Crystal, Space group, System, Functional, Result, expt.
MgB2GeO6, "R-3, no. 148", at 8 GPa, TM, calculated direct band gap 5.169 eV, -
CsLiOsO4, "I-4, no. 82", -, r²SCAN, calculated direct band gap 1.166 eV, -
Ba2WO5, Pnma, +1.5% biaxial strain in the (001) plane, HSE, calculated direct band gap 4.377 eV; energy relative to the unstrained structure 2.371 meV/atom; mean biaxial stress (tension positive) 1.843 GPa, "unstrained Ba2WO5 (Pnma): band gap = 3.9 eV (powder, UV-vis diffuse reflectance)"
Ba2Ca2Sb2Se, I4/mmm, -, LDA, calculated direct band gap 0.530 eV, -